Computed values

According to PBE, GaInNSb (R3m, no. 160) ((0001) plane strained biaxially by -1%) has an electronic density of states near the Fermi level (within about 0.2 eV) of 0.224 states/eV per atom and a mean in-plane stress σ_∥ (positive = tensile) of -1.274 GPa.
According to PBE+D3(BJ), ordered AlAs0.5Sb0.5 (R3m, no. 160) ((0001) plane strained biaxially by +0.75%) has a V/N of 26.1 Å³/atom.
At the optB88-vdW level, Sn2CdAg5 (Pmm2, no. 25) (uniaxial strain ∥ [100]: +2%) shows an electronic density of states near the Fermi level (within about 0.2 eV) of 0.271 states/eV per atom.
At the r2SCAN level, ZrHfAl4C5 (R3m, no. 160) ((0001) plane strained biaxially by -0.75%) shows an electronic density of states near the Fermi level (within about 0.4 eV) of 0.146 states/eV per atom, a strain energy of 2.124 meV/atom and a mean in-plane stress σ_∥ (positive = tensile) of -3.854 GPa.
According to LDA, SnTiPb2O6 (I4/m, no. 87) ((110) plane strained biaxially by -0.5%) has an out-of-plane strain ε_⊥ for the (110) orientation of 0.424 %.
At the r2SCAN level, anti-CdCl2-type Cs2O ((0001) plane strained biaxially by -0.75%) (remark: without LO-TO splitting) shows a highest optical phonon frequency at Γ of 286 cm⁻¹.
At the PBEsol level, ordered Sn0.1Ge0.1Si0.8 (R3m, no. 160) (+1.5% biaxial strain parallel to (0001), zero out-of-plane strain) shows a strain energy of 5.508 meV/atom and a mean in-plane stress σ_∥ (positive = tensile) of 2.668 GPa.
According to r2SCAN, AlScYLaO6 (R3, no. 146) (remark: doubtful) has a hole conductivity effective mass (directional harmonic mean) of 1.067 m_0.
At the r²SCAN+D3(BJ) level, Mo2W2S3Te5 (Pm, no. 6) (uniaxial strain ∥ [100]: +1.5%) shows a conduction-band effective mass of 0.64 m_0.
At the PBE+D3(BJ) level, Bi2SbTe3 (P3m1, no. 156) ((0001) plane strained biaxially by -1%) shows a V/N of 32.5 Å³/atom.
According to PBE, MnKO2 (I-4, no. 82) (lattice parameters set to KCoO2 values) (remark: doubtful) has an electronic density of states near the Fermi level (within about 0.2 eV) of 0.436 states/eV per atom.
At the PBEsol level, rutile-type CaBr2 (P42/mnm, no. 136) (uniaxial strain ∥ [110]: +1%) shows a static dielectric constant ε_0 of 7.7.
At the PBEsol level, Heusler AlAu2Mn shows a ΔE_f of -0.22 eV atom⁻¹.
At the rVV10 level, PtGe3S2Se2 (Imm2, no. 44) shows an electronic density of states near the Fermi level (within about 0.2 eV) of 0.283 states/eV per atom.
According to WC, Hf2CaBaO6 (Imm2, no. 44) (remark: doubtful: it includes the strain energy of another functional's geometry) has a ΔE_f of -3.39 eV atom⁻¹.
At the PBE level, CuLi3B4C4 (P2/m, no. 10) (uniaxial strain ∥ [001]: +3%) shows a V/N of 8.2 Å³/atom.
At the GFN1-xTB (tight binding) level, ordered Si0.5Ge0.5C (P-6m2, no. 187) (-2.25% biaxial strain parallel to (10-10), zero out-of-plane strain) shows a computed E_gap of 2.01 eV.
According to PBE, Al2InBSb4 (P3m1, no. 156) has a crystallographic density D_x of 4.820 g/cc, a ⟨d_NN⟩ of 2.575 Å, an a-axis lattice constant of 4.295 Å, a lattice parameter c of 14.38 Å and an avg. NN distance at the In site (4 neighbors) of 2.785 Å.
At the rVV10 level, GeCr2SiTe6 (R3) shows an a-axis lattice constant of 6.939 Å, a lattice parameter c of 20.66 Å, a crystallographic density D_x of 5.611 g/cc and a ⟨d_NN⟩ of 2.597 Å.
According to HSE03, NiP2O6 (P-31m, no. 162) (remark: not the ground state) has a maximum site-projected spin moment of 1.768 μ_B.
According to WC, ferroelectric NbLiO3 (remark: doubtful: it includes the strain energy of another functional's geometry) has a ΔE_f of -2.62 eV atom⁻¹. In experiments on it, the formation enthalpy is -1338 kJ/mol.
At the PET-MAD-S 1.6 (machine-learned potential) level, Hf3Ti2Zr2Si5 (C2, no. 5) shows a V/N of 17.7 Å³/atom.
According to B3LYP, TiSnS2Se2 (P3m1, no. 156) ((0001) plane strained biaxially by -0.5%) (remark: doubtful: the step to a band edge, which was taken from another method's bands, may not hold here) has a computed smallest direct gap of 1.393 eV.
According to PBEsol, In2Zn2CdO6 (R3m, no. 160) ((11-20) plane strained biaxially by +1.6%) (remark: doubtful: the gap is so narrow that the bands may be inverted) has a hole conductivity effective mass (directional harmonic mean) of 0.755 m_0.
According to PBE, PbLi (Amm2, no. 38) has a computed E_gap of 0.00 eV.
At the vdW-DF-C09 level, C11b CuHf2 ((001) plane strained biaxially by +1.6%) shows a lowest optical phonon frequency at Γ (imaginary shown as negative) of 127.7 cm⁻¹.
At the PET-OMat-S (machine-learned potential) level, δ-WC (lattice parameters set to WN values) shows a bulk modulus B of 405 GPa. Experiment gives unstrained WC (WC type, P-6m2) a bulk modulus of 384 GPa.
At the PBE level, AlOs2V (Fm-3m, no. 225) shows a ΔE_f of -0.44 eV atom⁻¹.
At the HSE06 level, Cd2Zn3S4Se (R3m) shows a computed E_gap of 2.41 eV.
At the PBEsol level, Ge2In2STe4 (Cm, no. 8) shows a V/N of 27.2 Å³/atom.
According to PBEsol, TiMgO3 (C2/m, no. 12) ((001) plane strained biaxially by +3%) has a V/N of 10.8 Å³/atom. Measurements on unstrained TiMgO3 (R-3) find a volume of 10.25 Å³/atom (diffraction).
According to EAM (force field), B2 AlNi (Pm-3m, no. 221) (uniaxial strain ∥ [111]: -2%) has a lowest optical phonon frequency at Γ (imaginary shown as negative) of 269.1 cm⁻¹.